First-principles data

NiPtBi3 (P2_1/m, No. 11), -0.75% uniaxial deformation along [001] by HSE06 hybrid DFT -> volume 23.2 A^3/atom
C8H6Te2 (P2_1/c, No. 14), at p = 2 GPa by r2SCAN+D3(BJ) (remark: doubtful) -> electron band mass 1.47 m0
Fe2Pt (Fd-3m, No. 227), all spins aligned parallel by LDA+SOC -> electronic DOS in a window of about ±0.2 eV centered on the Fermi energy 0.980 states/eV per atom, maximum site-projected spin moment 2.120 Bohr magnetons, maximum absolute local orbital moment 0.059 Bohr magnetons
low cristobalite (SiO2) by BEEF-vdW -> single-crystal elastic constant C33 47.74 GPa, single-crystal elastic constant C44 71.49 GPa, VRH Poisson's ratio -0.132, longitudinal wave velocity of the polycrystalline aggregate 5.722 km/s, isotropic aggregate VS 4.275 km/s, θD from elastic constants 561.4 K; vs measured: C33 42.4 GPa (Brillouin scattering), C44 67.2 GPa (Brillouin scattering), Poisson's ratio -0.16 (α-cristobalite, average over directions), Debye temperature 475 K (cristobalite, low-temperature limit); SiO2 (amorphous): longitudinal speed of sound 5900 m/s (silica glass), transverse speed of sound 3.76 km/s